{"formula": "ZrTiSi2", "sg": "Amm2", "xc": "r2SCAN+SOC", "average volume per atom [Å3/atom]": 16.3}
{"formula": "SrAu2CuGe", "sg": "Imm2", "xc": "rVV10", "average volume per atom [Å3/atom]": 22.1}
{"formula": "K2RbErI6", "sg": "R3", "xc": "SevenNet-l3i5 (machine-learned potential)", "average volume per atom [Å3/atom]": 51.8}
{"formula": "SrNi2Al3", "sg": "P6/mmm", "xc": "r²SCAN", "average volume per atom [Å3/atom]": 17.1}
{"formula": "CsKPdGe2", "sg": "P-6m2", "xc": "SOGGA", "average volume per atom [Å3/atom]": 40.7}
{"formula": "Rb2LaBiTe3S", "sg": "Pm", "xc": "PET-OMAD-S (machine-learned potential)", "average volume per atom [Å3/atom]": 36.4}
{"formula": "GaAl3PN2As", "sg": "Pm", "xc": "PET-OMAD-S (machine-learned potential)", "average volume per atom [Å3/atom]": 15.3}
{"formula": "Y6C2NO3", "sg": "C2/m", "case": "at 2 GPa", "xc": "PBEsol", "average volume per atom [Å3/atom]": 14.3}
{"formula": "Rb2Cu2HfS4", "sg": "C222", "case": "+3% uniaxial strain along [001]", "xc": "r2SCAN-L", "average volume per atom [Å3/atom]": 24.4}
{"formula": "SnGeSeTe", "sg": "P4mm", "case": "at 4.5 GPa", "xc": "r²SCAN", "average volume per atom [Å3/atom]": 25.8}
{"formula": "Pt4AgTi3Cu2", "sg": "Pmmm", "xc": "EAM (force field)", "average volume per atom [Å3/atom]": 15.1}
{"formula": "K2LaBiS4", "sg": "P2/m", "xc": "r²SCAN", "average volume per atom [Å3/atom]": 28.2}
{"formula": "Sc3GeTe2", "sg": "P-3m1", "xc": "WC", "average volume per atom [Å3/atom]": 23.4}
{"formula": "Y2AlN3", "sg": "P-3m1", "xc": "PET-MAD-S 1.6 (machine-learned potential)", "average volume per atom [Å3/atom]": 12.5}
{"formula": "In2GaAsSb2", "sg": "P3m1", "xc": "r²SCAN", "average volume per atom [Å3/atom]": 30.8}
{"formula": "Ba3ZnN2O", "sg": "P4/mmm", "xc": "HSE06", "average volume per atom [Å3/atom]": 22.1}
{"formula": "ScIn2AuO6", "sg": "P-1", "xc": "r2SCAN0+SOC", "average volume per atom [Å3/atom]": 11.8}
{"formula": "Hg3S2Se", "sg": "Immm", "xc": "HSE06", "average volume per atom [Å3/atom]": 21.8}
{"formula": "CaZn2Bi2", "sg": "C2/m", "xc": "r²SCAN", "average volume per atom [Å3/atom]": 27.4}
{"formula": "NaInS2", "sg": "I-42d", "observed": "NaInS2 (R-3m): volume = 20.76 Å³/atom (diffraction)", "xc": "HSE06", "average volume per atom [Å3/atom]": 26.8}
{"formula": "Na3TaSSe3", "sg": "R3m", "xc": "PBEsol", "average volume per atom [Å3/atom]": 43.7}
{"formula": "ordered Mg0.5Cd0.5SiSb1.5P0.5", "sg": "P1", "xc": "PBEsol", "average volume per atom [Å3/atom]": 27.2}
{"formula": "ZnAlAsO", "sg": "Pca21", "xc": "r2SCAN+rVV10", "average volume per atom [Å3/atom]": 16.3}
{"formula": "Mg3HgO4", "sg": "P-6m2", "xc": "revPBE0", "average volume per atom [Å3/atom]": 13.2}